With GW (G0W0@HSE06), we obtain for monoclinic Rb3ZnP2H (Cm, monoclinic) (start: HSE06) a theoretical band gap of 2.8 eV.
With r²SCAN+rVV10, we obtain for wurtz-stannite AgCd2GaS4 a theoretical band gap of 1.6 eV. In experiments on it, the band gap is 2.28 eV (single crystal, 297 K, optical absorption edge).
Calculations on orthorhombic Sr3Al2Sn2 (Immm, orthorhombic) with GGA-PBE yield a theoretical band gap of 0.0 eV.
With DD-r²SCANH, we obtain for orthorhombic BeSiO3 (Aem2, orthorhombic) a theoretical band gap of 10.0 eV.
Calculations on rhombohedral LaBiNi2O6 (R3, rhombohedral) with r²SCAN yield a theoretical band gap of 0.7 eV.
With GGA-PBE, we obtain for tetragonal Ta2Os5IrB (P4/nmm, tetragonal) a theoretical band gap of 0.0 eV.
Calculations on RbMgAuS2 (Cmme) with HSEsol yield a theoretical band gap of 2.9 eV.
Calculations on orthorhombic LiTaS3 (Pnma, orthorhombic) (nonmagnetic calculation) with r²SCAN yield a theoretical band gap of 1.0 eV.